Formula; Symmetry; System; expt.; Functional; Cell volume per atom [Å3/atom]
Ca4MnF10; I4/m; -; -; r2SCAN+U; 13.0
CaZn4; I4/mmm; -; -; r²SCAN; 18.5
ZrGa2Al2C4; P-3m1; -; -; r²SCAN; 12.2
AlAsO3; R-3; -; -; r2SCAN+rVV10; 12.3
La11InGa20O48; F222; -; -; HSE06; 12.6
Ba2GeS4; Pnma; -; volume = 26.92 Å³/atom (diffraction); r²SCAN; 27.5
Y3ThP4; Cmmm; -; -; r2SCAN+rVV10; 23.4
Mn10Pb3Si3; Cm; -; -; r²SCAN; 17.2
Sc4TiCo5; P4/mmm; -; -; r2SCAN+rVV10; 14.8
Sr3PdSb2; Pnma; -; -; r²SCAN; 32.2
ZrNiSi2; Pbam; -; -; r²SCAN; 14.4
Sr3Fe2O5; Immm; -; -; HSE06; 14.5
Ni25Si9C; P3; spin-restricted; -; r²SCAN; 10.5
CaLaAlO4; I4mm; -; -; r2SCAN+rVV10; 12.0
CaSnGeO5; C2/c; -; -; HSE06; 12.9
Tl2HgSnSe4; I-42m; -; -; r²SCAN; 29.0